Simulation summary

PET-OMAD-S (machine-learned potential) gives Cl substituting for N (site 1 of 3) in Zr4CN3 (space group P2/m) (1 in 12) an energy of substitution of 2.5 eV.

DFT (LDA) predicts that Mg2Cd4S5Se (space group P3m1) has a theoretical widest DOS gap near the Fermi level EF of 1.298 eV and a theoretical electronic gap between occupied and empty levels of 1.298 eV.

PBE+D3(BJ) predicts that the (11-20) facet of BaSi2 (space group P6/mmm) (t_film = 16.4 Å) has a theoretical band-gap energy of 0.0 eV. Experimentally, bulk BaSi2 (orthorhombic BaSi2 type, Pnma) has a band gap of 1.3 eV (300 K, indirect).

DFT (r2SCAN) gives the (001) facet of ScAu2 (space group I4/mmm) (t_film = 4.4 Å) a work function φ of 4.6 eV.

LDA (VWN) gives Nb2CN (space group Imm2) an average DOS within approximately ±0.4 eV of the Fermi level of 0.500 states/eV per atom.

DFT (r2SCAN) gives CSi3 (space group P3m1) an average DOS within approximately ±0.2 eV of the Fermi level of 0.180 states/eV per atom and a mean Fermi speed of 4.692 10⁵ m/s.

hybrid DFT (HSE06) predicts that the (110) surface of AlSb (space group F-43m) (17.6 Å film) has an ionization energy of 5.3 eV. Experiment gives it an ionisation energy of 5.15 eV (single crystal, (110) face, photoelectric threshold).

DFT (LDA) predicts that beta-ZrNCl has a theoretical widest DOS gap near the Fermi level EF of 1.696 eV and a theoretical electronic gap between occupied and empty levels of 1.696 eV. Measurements on it find a band gap of 3.0 eV.